We ran PBEsol on tetragonal barium zirconium hafnium oxide (Ba₂ZrHfO₆) in P4/mmm and found that its lowest zone-center optical phonon frequency (negative if imaginary) is 80.20 cm⁻¹, its relative permittivity ε_r (electronic contribution, averaged over directions) is 4.828, its directionally averaged long-wavelength refractive index is 2.197 and its Δn (n_e − n_o) is -0.001.

When cubic Mo-Rh-Pd compound Mo₆RhPd in Pm-3 is calculated with MACE-MPA-0 (machine-learned potential), the lowest zone-center optical phonon frequency (negative if imaginary) is 66.04 cm⁻¹.

When GeO2 in P6322 is calculated with PBEsol, the lowest zone-center optical phonon frequency (negative if imaginary) is -95.11 cm⁻¹, the relative permittivity ε_r (electronic contribution, averaged over directions) is 2.642, the directionally averaged long-wavelength refractive index is 1.625 and the Δn (n_e − n_o) is 0.008. Experiment gives GeO2 (P42/mnm) an electronic permittivity of 4.1 (in the basal plane). Experiment gives GeO2 (hexagonal, P3121) a size of the birefringence of 0.04. Experiment gives GeO2 (quartz, P3121) a refractive index of 1.735.

We ran MACE-MPA-0 (machine-learned potential) on SrSnSe2 in Cm and found that its lowest zone-center optical phonon frequency (negative if imaginary) is -36.55 cm⁻¹.

We ran PBEsol on YFeIn in C2/m and found that its lowest zone-center optical phonon frequency (negative if imaginary) is 75.87 cm⁻¹.

When tetragonal K₂GeCl₆ in I4/m is calculated with PBEsol+D3 (remark: doubtful), the lowest zone-center optical phonon frequency (negative if imaginary) is 25.29 cm⁻¹.

When RbMgCrF6 in P312 is calculated with PET-OMat-S (machine-learned potential), the lowest zone-center optical phonon frequency (negative if imaginary) is 72.57 cm⁻¹.

We ran HSE06 on cubic manganese platinum cobalt germanide (MnPtCoGe) in F-43m and found that its lowest zone-center optical phonon frequency (negative if imaginary) is 152.3 cm⁻¹.

When monoclinic hafnium vanadium carbide (Hf₂V₂C₃) in C2/m is calculated with MACE-MPA-0 (machine-learned potential), the lowest zone-center optical phonon frequency (negative if imaginary) is 128.3 cm⁻¹.

We ran PET-OMat-S (machine-learned potential) on trigonal manganese rhodium antimonide (Mn₂Rh₃Sb) in P-3m1 and found that its lowest zone-center optical phonon frequency (negative if imaginary) is 117.4 cm⁻¹.

We ran EAM (force field) on Ag5Al4 in Immm and found that its lowest zone-center optical phonon frequency (negative if imaginary) is 88.20 cm⁻¹.

We ran rVV10 on trigonal lead nickel bromide (PbNi₂Br₆) in P-31m and found that its lowest zone-center optical phonon frequency (negative if imaginary) is 22.78 cm⁻¹.

We ran PET-OMat-S (machine-learned potential) on CaZn7O12 in Im-3 and found that its lowest zone-center optical phonon frequency (negative if imaginary) is 69.72 cm⁻¹.

When hexagonal Zr-Co-Cu compound Zr₃Co₂Cu₃ in P-62m is calculated with MACE-MPA-0 (machine-learned potential), the lowest zone-center optical phonon frequency (negative if imaginary) is 106.0 cm⁻¹.

We ran MACE-MPA-0 (machine-learned potential) on monoclinic calcium gold germanide (Ca₂AuGe₂) in C2/m and found that its lowest zone-center optical phonon frequency (negative if imaginary) is 44.49 cm⁻¹.

When tetragonal Hf-V compound Hf₄V₅ in I4/mmm is calculated with PET-OMat-S (machine-learned potential), the lowest zone-center optical phonon frequency (negative if imaginary) is -30.84 cm⁻¹.